Task: estimate the WC result for ScInN2 (R-3m).
Answer: cell volume per atom 12.0 Å3/atom

Q: What does PET-OMat-S (machine-learned potential) give for Cu₂AuTi (P4/mmm, tetragonal)?
A: The cell volume per atom is 14.6 Å3/atom.

Task: estimate the DFT-PBEsol result for HgMg₅STe₂Se₃ (Cm, monoclinic) (under biaxial strain of -2.4% in the (100) plane).
Answer: cell volume per atom 27.5 Å3/atom

Task: estimate the CHGNet 0.3.0 (machine-learned potential) result for C14 Fe₂Hf (pressure: 15 GPa).
Answer: cell volume per atom 12.9 Å3/atom

Task: estimate the Stillinger-Weber (force field) result for ordered ZnSe₀.₆Te₀.₄ (Imm2, orthorhombic) (uniaxial [001] strain of -1%).
Answer: cell volume per atom 24.9 Å3/atom

Task: estimate the MACE-MPA-0 (machine-learned potential) result for ZrHfCu2 (Pmma) (at 16 GPa).
Answer: cell volume per atom 15.6 Å3/atom

Q: What does PBE+D3(BJ) give for Sb₂S₃ (C2/m, monoclinic) (under biaxial strain of +1.5% in the (001) plane)?
A: The cell volume per atom is 24.2 Å3/atom.
Experiment gives unstrained Sb2S3 (Pnma) a volume of 24.37 Å³/atom (diffraction).

Q: What does DFT-PBEsol give for CaPbSb₄O₁₂ (P3̄1m, trigonal)?
A: The cell volume per atom is 14.0 Å3/atom.

Q: What does SevenNet-l3i5 (machine-learned potential) give for ordered Hf₀.₅Zr₀.₅O₂ (P2₁/m, monoclinic)?
A: The cell volume per atom is 11.5 Å3/atom.

Task: estimate the DFT-r2SCAN result for Ga₂InAsSb₂ (I4̄m2, tetragonal).
Answer: cell volume per atom 28.6 Å3/atom

Task: estimate the DFT (LDA) result for InSb (Pmmn) (remark: doubtful).
Answer: cell volume per atom 26.9 Å3/atom
When InSb (F-43m) is measured, the volume is 34.12 Å³/atom (diffraction).

Task: estimate the MACE-MPA-0 (machine-learned potential) result for NbBiSr₂O₆ (P4/mmm, tetragonal).
Answer: cell volume per atom 15.6 Å3/atom

Q: What does SevenNet-l3i5 (machine-learned potential) give for GaCr₄Se₈ (F4̄3m, cubic)?
A: The cell volume per atom is 21.8 Å3/atom.

Q: What does DFT-PBEsol give for TiZrMn₂O₆ (R3, rhombohedral) (uniaxial [11̄00] strain of +1.5%)?
A: The cell volume per atom is 11.2 Å3/atom.

Q: What does PW91 give for cubic Laves phase Al₂Y?
A: The cell volume per atom is 20.3 Å3/atom.

Task: estimate the DFT-PBEsol result for zinc-blende Sn₀.₅Ge₀.₅.
Answer: cell volume per atom 28.6 Å3/atom

Task: estimate the PBE+D3(BJ) result for LiNbO3-type MgSiO₃ (uniaxial [11̄00] strain of -2.4%).
Answer: cell volume per atom 8.4 Å3/atom
Measurements on unstrained MgSiO3 (Pbca) find a volume of 10.39 Å³/atom (diffraction).

Task: estimate the DFT (LDA) result for ordered Nb₀.₅Ta₀.₅C (P4/mmm, tetragonal).
Answer: cell volume per atom 10.8 Å3/atom

Task: estimate the DFT-PBEsol result for fluorite-type CoSi2 (Fm-3m) (-1.5% biaxial strain in the (001) plane).
Answer: cell volume per atom 12.5 Å3/atom
As measured, unstrained CoSi2 (Fm-3m) has a volume of 12.87 Å³/atom (diffraction).

Task: estimate the PET-OMat-S (machine-learned potential) result for PbPSe₃ (P2₁/c, monoclinic).
Answer: cell volume per atom 27.5 Å3/atom

Q: What does DFT-PBEsol give for Co2PtSi6 (Immm) (-1.5% biaxial strain in the (100) plane)?
A: The cell volume per atom is 13.3 Å3/atom.

Task: estimate the MACE-MPA-0 (machine-learned potential) result for KAsGeO (R3m, rhombohedral) (remark: doubtful: it relaxed to a cell whose proportions differ from the given one's by over 8%).
Answer: cell volume per atom 35.6 Å3/atom

Task: estimate the DFT-PBEsol result for ordered In₀.₇₅Ga₀.₂₅N (Cm, monoclinic).
Answer: cell volume per atom 14.4 Å3/atom

Task: estimate the GFN1-xTB (tight binding) result for ordered MoS₁.₅Se₀.₅ (P3m1, trigonal) (uniaxial [11̄00] strain of +3.6%) (remark: doubtful: it relaxed to a cell whose proportions differ from the given one's by over 8%).
Answer: cell volume per atom 18.9 Å3/atom